Simulation summary

| Crystal | Symmetry | System | Functional | Remark | Result | experimental value |
|---|---|---|---|---|---|---|
| Pt1 Si1 Zr1 | F-43m | - | DFT-PBEsol | - | enthalpy of formation -1.07 eV per atom | - |
| La1 Mg2 Ni1 | Cmcm | (001) face, t_film = 8.2 Å | DFT-PBEsol | - | D(E) averaged from about 0.2 eV below to about 0.2 eV above E_F 0.710 states/eV per atom | - |
| L12 AlCu3 | - | - | DFT-PBEsol | - | compression modulus 150 GPa | - |
| ordered In2S2Te0.5Se0.5 | P1 | - | PET-OMat-S (machine-learned potential) | - | volume per atom 25.3 Å³ per atom | - |
| ordered Mg0.25Zn0.75O | I-42m | In-for-Zn substitution (site 2 of 2), 1 in every 12 substituted | DFT-PBE | - | length of lattice vector a 4.661 Å; unit-cell parameter c 9.318 Å; average bond length at the dopant site (4 nearest neighbors) 2.123 Å; atomic volume change ΔΩ/Ω_0 2.641 % | - |
| Ta2O5 | Pmmn | (010) surface, 13.0 Å film | HSE06@PBE | - | VBM depth below vacuum 6.81 eV | - |
| MnP-type NiSi | Pnma | (001) surface, 11.2 Å film | DFT-PBE | - | average nearest-neighbour interatomic distance 2.284 Å; distance between the top and bottom atomic planes of the slab 9.885 Å; smallest interatomic separation 2.257 Å | - |
| rocksalt sodium fluoride | - | - | PW91 | - | VRH shear modulus G 30.98 GPa; E_Hill 76.48 GPa; C11 98.09 GPa; C12 22.93 GPa; C44 27.22 GPa; polycrystalline Poisson's ratio ν (Hill average) 0.234 | shear modulus = 31.3 GPa (298 K, Hill average of single-crystal elastic constants, ultrasonic), Young's modulus = 76.99 GPa (NaCl structure, polycrystal, 298 K, Voigt-Reuss-Hill average of single-crystal constants, from single-crystal elastic constants), C11 = 97 GPa (cubic, single crystal, 298 K), C12 = 24.2 GPa (single crystal), C44 = 28.1 GPa (295 K), Poisson's ratio = 0.24 (single crystal, 300 K, isotropic average of handbook single-crystal elastic constants) |
| manganese selenide | Fm-3m | (001) face, t_film = 7.9 Å | DFT-PBEsol | not the ground state | surface formation energy 0.44 J/m2 | - |
| NbW2Mo3 | C2/m | (100) surface, 19.0 Å film | DFT (r2SCAN) | - | average nearest-neighbour interatomic distance 2.693 Å; distance between the top and bottom atomic planes of the slab 17.31 Å; smallest interatomic separation 2.569 Å | - |
| HfZrTi2O8 | I-4m2 | - | DFT-PBEsol | - | theoretical VBM–CBM gap 3.41 eV | - |
| ordered Hf0.5Zr0.5C | Pmmn | neutral Hf vacancy defect, vs. pure elements, 32 atoms/cell | LAK | doubtful: it includes the strain energy of another functional's geometry | energy of formation 9.30 eV | - |
| YInSc4AlN7 | Imm2 | - | SCAN | - | theoretical VBM–CBM gap 1.09 eV | - |
| C | - | sheet | DFT-PBEsol | doubtful | work function φ 4.31 eV | - |
| Hg2 O4 Si1 | Fddd | Sb-for-Si substitution, 1 in every 4 substituted | PBE+D3(BJ) | - | theoretical maximum gap around the Fermi energy 0.638 eV; theoretical ε(lowest unoccupied) − ε(highest occupied) 0.000 eV | - |
| Ta3CN2 | Ama2 | - | DFT-PBE | - | D(E) averaged from about 0.4 eV below to about 0.4 eV above E_F 0.223 states/eV per atom | - |
| Ga2 N1 P1 | P3m1 | Ge-for-P substitution, 1 in every 9 substituted | PW91 | doubtful: it includes the strain energy of another functional's geometry | substitution energy E_sub 1.56 eV | - |
| ordered Zn0.5Cd0.5In2O4 | F-43m | - | mBJ | - | conduction-band effective mass 0.31 mₑ | - |
| ordered Al0.5In0.25Ga0.25Te0.375Se0.625 | Pm | - | PBE+D3(BJ) | - | enthalpy of formation -0.46 eV per atom | - |
| gold(I) bromide | - | I-for-Br substitution in a sheet, 1 in every 18 substituted | hybrid DFT (HSE06) | - | theoretical maximum gap around the Fermi energy 3.080 eV; theoretical ε(lowest unoccupied) − ε(highest occupied) 3.080 eV | - |
| Co1 Ru1 | P-3m1 | (10-10) face, t_film = 4.6 Å | DFT-PBE | - | D(E) averaged from about 0.2 eV below to about 0.2 eV above E_F 1.418 states/eV per atom; spin polarisation near the Fermi level -35.06 %; maximum atom-resolved spin moment 1.752 μ_B | - |
| Br3 F1 Na4 | Pm-3m | - | DFT-PBE | - | compression modulus 22 GPa | - |
| ordered YIn0.5Al0.5O3 | R3 | - | DFT-PBE | doubtful: it includes the strain energy of another functional's geometry | mixing enthalpy with respect to R3 Y3AlO6 and R3 In3AlO6 -16.69 meV/atom | - |
| ordered Cd0.25Zn0.75O | P3m1 | Cu-for-Zn substitution (site 2 of 3), 1 in every 12 substituted | MACE-MPA-0 (machine-learned potential) | - | substitution energy E_sub 2.24 eV | - |